Computed values

Ti2NiAl3 (space group R-3m), on the lattice of Ti2PdAl3 by r2SCAN meta-GGA => ⟨dNN⟩ 2.655 angstrom, average Ni-site bond length (6 nearest neighbors) 2.515 angstrom
Ru2CuAl3 (space group Cmmm) by GGA-PBEsol => ΔEf -0.6 eV per atom
ordered SrCaCdAsSb₀.₅P₀.₅ (space group No. 8) by GGA-PBEsol => mh* (harmonic average over directions) 0.223 m_e, VRH shear modulus G 26.61 GPa, isotropic Young's modulus in the Voigt–Reuss–Hill (VRH) scheme 66.29 GPa, highest phonon frequency at q = 0 for the cell used in the calculation 243.6 cm⁻¹, formation energy referenced to the Cmc21 phases of SrCaCdAsSb and SrCaCdAsP 13.35 meV/atom, Poisson's ratio from the Hill-averaged bulk and shear moduli 0.246
Hf₃SnC (space group No. 221) by PET-OMat-S (machine-learned potential) => cell volume per atom 18 Å3/atom
GaAl₄P₂N₃ (space group No. 5) by r²SCAN+D3(BJ) => direction-averaged optical dielectric constant 6.597, isotropically averaged refractive index n(λ → ∞) 2.568
V₄NbC₄ (space group No. 87) by DFT-LDA (remark: doubtful: it includes the strain energy of another functional's geometry) => ΔEf -0.5 eV per atom
MgSc₂O₄ (space group No. 64) by HLE17 => theoretical lowest direct bandgap 3.850 eV
LiPdH (space group No. 123) by r²SCAN+SOC => theoretical energy band gap 0.0 eV
ordered IrGa₀.₅Al₀.₅ (space group No. 123) by SG4 (remark: without LO-TO splitting) => highest optical phonon frequency at Γ 375 cm⁻¹
ScMg₃ (space group No. 194) by r2SCAN meta-GGA => cell volume per atom 23 Å3/atom
Ba₂SrIn₃Sn₃H₃ (space group No. 146) by HSE06 hybrid DFT => theoretical energy band gap 0.8 eV
NbCoGa₂ (space group No. 123), -2% axial strain in the [100] direction by HSE12s => density of states within about 0.2 eV of the Fermi energy 0.389 states/eV per atom, spin polarization ratio near the Fermi energy -37.07 %, max. atomic spin moment ms 1.886 μ_B
Y₆MoO₁₂ (space group No. 148), -1.5% axial strain in the [112̄0] direction by GGA-PBEsol (remark: without LO-TO splitting) => highest optical phonon frequency at Γ 750 cm⁻¹
CsSbS₂ (space group No. 160) by DFT-LDA => electron effective mass m* 0.21 m_e
hexagonal zinc telluride (space group No. 186), biaxial ε∥ = +3%, (112̄0) plane by MACE-MPA-0 (machine-learned potential) (remark: without LO-TO splitting) => highest optical phonon frequency at Γ 158 cm⁻¹; vs lab value: unstrained ZnTe (F-43m): highest zone-centre phonon 176.8 cm⁻¹ (inelastic neutron scattering at room temperature)
CsSnAlF₆ (space group No. 1) by DD-r²SCANH => theoretical lowest direct bandgap 8.476 eV
Cu₂MgGeSe₄ (space group No. 121) by PET-MAD-S 1.6 (machine-learned potential) => cell volume per atom 23 Å3/atom
ordered BaSe₀.₅Te₀.₅ (space group No. 123) by HSE06 hybrid DFT => theoretical lowest direct bandgap 2.520 eV
ilmenite-type magnesium metagermanate by ωB97X => theoretical energy band gap 11.1 eV; vs lab value: MgGeO3 (Pbca): optical gap 5.68 eV (polycrystal, 295 K, diffuse reflectance)
TaNb₂Mo₃ (space group No. 38) by GGA-PBEsol => polycrystalline longitudinal sound velocity 5.571 km/s, vt (polycrystal) 2.730 km/s, elastic Debye temperature θD 359.8 K
SrSnF₆ (space group No. 148) by GGA-PBEsol => theoretical lowest direct bandgap 5.076 eV
Ni2Ga2Sn (space group P-3m1) by DFT-LDA => theoretical energy band gap 0.0 eV
TaRhAu₂ (space group No. 123) by GGA-PBEsol (remark: without LO-TO splitting) => highest optical phonon frequency at Γ 183 cm⁻¹
VIrGe (space group F-43m) by PBEsol+DMFT => theoretical energy band gap 0.3 eV